Computed values

ScInN2 [P4/nmm] / hybrid DFT (HSE06) / calculated smallest direct gap: 1.702 eV / hole mass (harmonic mean over directions): 0.477 m_e
Na2SrI4 [C2/m, no. 12] / DFT (r2SCAN) / calculated smallest direct gap: 4.346 eV
K2LiOCl [P4/mmm, no. 123] / hybrid DFT (HSE06) / calculated smallest direct gap: 3.982 eV
Mg2CdP2 [P3m1] / hybrid DFT (HSE06) / calculated smallest direct gap: 1.651 eV
ordered ZnS0.8Te0.2 [R3m, no. 160] / M06 / calculated smallest direct gap: 1.648 eV
KTaF6 [Fm-3m], on the lattice of TlTaF6 / DFT (LDA) / calculated smallest direct gap: 6.605 eV
YScIn2N4 [P4/mmm] / RS-DDH / calculated smallest direct gap: 0.796 eV
CsCaLaBr6 [P312] / DSH / calculated smallest direct gap: 7.947 eV
Tl3TeBr [C2/m, no. 12], under biaxial strain of -1.5% in the (100) plane / HSEsol / calculated smallest direct gap: 1.297 eV
ordered GaP0.75As0.25 [Amm2, no. 38] / optPBE-vdW / calculated smallest direct gap: 0.987 eV
Ga3P2As [I-4m2, no. 119], under biaxial strain of -2% in the (001) plane / DFT (PBEsol) / calculated smallest direct gap: 1.361 eV
cotunnite-type lead bromide / TASK / calculated smallest direct gap: 4.694 eV; vs experiment: band gap 4.23 eV (from exciton spectrum)
ordered In0.5Ga0.5N [P3m1, no. 156], P = 6 GPa / vdW-DF-C09 / calculated smallest direct gap: 0.380 eV; vs experiment: In0.5Ga0.5N (alloy, wurtzite, P63mc): band gap 1.75 eV (film, 295 K, optical absorption)
Rb3TeF [Pm-3m, no. 221], under biaxial strain of +1% in the (001) plane / DD-r2SCANH+SOC / calculated smallest direct gap: 3.868 eV
beta-SrHN / DFT (r2SCAN) / calculated smallest direct gap: 2.454 eV
zirconium disulfide (ZrS2) [Fd-3m, no. 227] / DFT (r2SCAN) / calculated smallest direct gap: 0.788 eV